DFT results

PBE run on In5PSb4 in R3m, -2.25% uniaxial strain along [0001] finished: volume = 34.0 Å³ per atom
PBE run on 3R-silver cobalt oxide finished: volume = 11.0 Å³ per atom
SevenNet-l3i5 (machine-learned potential) run on In2AlGaN4 in P3m1, -0.8% uniaxial strain along [11-20] finished: volume = 13.5 Å³ per atom
MACE-MPA-0+D3(BJ) (machine-learned potential) run on rock-salt calcium sulphide in Fm-3m, #225 finished: volume = 22.5 Å³ per atom [experiment: volume = 23.03 Å³/atom (diffraction)]
PET-MAD-S 1.6+D3(BJ) (machine-learned potential) run on CuTaS3 in Pnma, -0.75% uniaxial strain along [001] finished: volume = 19.3 Å³ per atom [experiment: unstrained CuTaS3 (Pnma): volume = 19.80 Å³/atom (diffraction)]
GFN1-xTB (tight binding) run on ordered Si0.375Ge0.625 in P-43m, #215 finished: volume = 23.4 Å³ per atom
PBE run on In4SbBi3 in Pmma, #51, Pmma site ordering, fraction of unlike pairs = 50% finished: volume = 31.0 Å³ per atom
MACE-MPA-0 (machine-learned potential) run on BaMn2SbBi in P3m1, #156 finished: volume = 30.9 Å³ per atom
PBE run on ScIn2GaO6 in R3, #146, (0001) biaxial strain, ε = -3% finished: volume = 11.7 Å³ per atom
PBEsol run on OsFeSb3As in Pm, #6 finished: volume = 19.2 Å³ per atom
PET-OMAD-S (machine-learned potential) run on BaHfInGe2 in Cmmm, #65 finished: volume = 24.3 Å³ per atom
PET-MAD-S 1.6 (machine-learned potential) run on BaLiTeF in P4/nmm, #129, (110) biaxial strain, ε = -0.8% finished: volume = 24.5 Å³ per atom
SevenNet-l3i5 (machine-learned potential) run on ordered AlP0.5As0.5 in P3m1, #156, uniaxial [0001] strain of -0.8% finished: volume = 22.0 Å³ per atom
MACE-MPA-0 (machine-learned potential) run on antifluorite magnesium plumbide finished: volume = 27.5 Å³ per atom [experiment: volume = 26.38 Å³/atom (293 K, diffraction)]
PET-MAD-S 1.6 (machine-learned potential) run on RbAlPBr in Cc, #9, (100) biaxial strain, ε = +1% finished: volume = 32.6 Å³ per atom
SevenNet-l3i5 (machine-learned potential) run on SrPdGa3 in Cmcm, #63, uniaxial [100] strain of +1% (remark: doubtful: it relaxed to a cell whose proportions differ from the given one's by over 8%) finished: volume = 21.1 Å³ per atom